## half-Heusler LaPdBi
B3LYP results
volume: 29 Å³ per atom

## Ba2ZnWO6 (Fm-3m)
r²SCANh results
volume: 13 Å³ per atom
measured: volume 13.37 Å³/atom (diffraction)

## Mn2SiO4 (Pnma)
HSEsol results
lattice constant a: 10.483 Å
lattice constant b: 6.205 Å
lattice constant c: 4.857 Å
measured: a = 10.6, b = 6.258, c = 4.903 Å (diffraction, on the paper's own axes)

## perovskite potassium trifluoromagnesate (Pm-3m, No. 221)
PBE0 results
highest phonon at Γ with LO-TO splitting: 546 cm⁻¹

## ε-tellurium(IV) iodide
r²SCAN-L results
lattice constant a: 17.340 Å
lattice constant c: 12.080 Å
measured: a = 16.12, c = 11.2 Å (tetragonal, X-ray diffraction)

## rock-salt yttrium monosulphide
SCAN results
longitudinal speed of sound: 5.87 km/s
transverse speed of sound: 3.15 km/s
Debye temperature: 358 K
measured: longitudinal speed of sound 5794 m/s (NaCl type, polycrystal), transverse speed of sound 3.18 km/s (from the elastic constants, on a single crystal), Debye temperature 387 K (NaCl structure, from elastic constants)

## Fe3Al2Si4 (Cmcm, No. 63)
r²SCAN+rVV10 results
formation energy: -0.3 eV per atom

## rock-salt AgF (Fm-3m)
r²SCAN+D4 results
volume: 15 Å³ per atom
measured: volume 14.89 Å³/atom (diffraction)

## Tl6SeI4 (thallium selenide iodide) (P4/mnc, No. 128)
revPBE+D3 results
lattice constant a: 9.178 Å
lattice constant c: 9.722 Å
measured: a = 9.178, c = 9.675 Å (diffraction)

## rock-salt gadolinium(III) nitride
DFT-PBE results
spin moment of Gd: 6.87 μB
measured: GdN (Fm-3m): ordered moment 7 μB (film, 79.4 nm, for Gd, SQUID saturation magnetisation)

## chalcopyrite AgFeSe2
HSE06+D3 results
spin moment of Fe: 3.68 μB

## BiO(IO3) (bismuthyl iodate) (Pca2_1, No. 29)
revTPSS results
volume: 15 Å³ per atom
measured: volume 14.96 Å³/atom (296 K, diffraction)

## B2 HfRh
LAK results
net magnetic moment: 0.0 μB per atom

## AlB2-type scandium diboride
r²SCAN0 results
bulk modulus: 204 GPa
measured: bulk modulus 196 GPa (powder, high-pressure X-ray diffraction)

## Bi2WO6 (Pca21)
revPBE results
volume: 15 Å³ per atom
measured: volume 13.55 Å³/atom (diffraction)

## β-cadmium tellurite
B3LYP results
volume: 16 Å³ per atom
measured: volume 14.95 Å³/atom (293 K, diffraction)

## BaGa2Ge2O8 (P21/c)
HSE06+D3 results
static dielectric constant: 7
measured: static permittivity 7 (P21/a, ceramic, at ~13 GHz, 98% dense)

## BiCu3S3 (P2_12_12_1, No. 19)
r²SCAN+D3 results
remark: the highest of several in any direction
LO phonon at Γ: 358 cm⁻¹

## YbCl2 (ytterbium dichloride) (Pbca, No. 61)
r²SCAN+rVV10 results
calculated band gap: 1.4 eV

## rhombohedral potassium iodate (R3m, No. 160)
revPBE+D3 results
electronic permittivity: 3.71

## Zn2MoO4(SeO3) (P21), on the r2SCAN structure
G₀W₀@PBE results
calculated least direct gap: 6.06 eV

## AlB2-type thorium disilicide
r²SCAN-L results
volume: 20 Å³ per atom
measured: volume 19.35 Å³/atom (diffraction)

## α-Mg3Bi2 (P-3m1)
HSE06+D3 results
volume: 26 Å³ per atom

## PbF2 (plumbous fluoride) (Fm-3m, No. 225)
PBE0 results
static dielectric constant: 39
measured: static permittivity 29.3 (cubic, temperature doubtful, printed as about 20 K)